Crystal, Symmetry, Functional, Volume [Å^3/atom], measured
CdSnSTe, "Cm, monoclinic", HSE06, 31.6, -
BaSnO₃, "Cmcm, orthorhombic", rigid-ion Morse (force field), 14.4, BaSnO3 (Pm-3m): volume 13.87 Å³/atom (diffraction)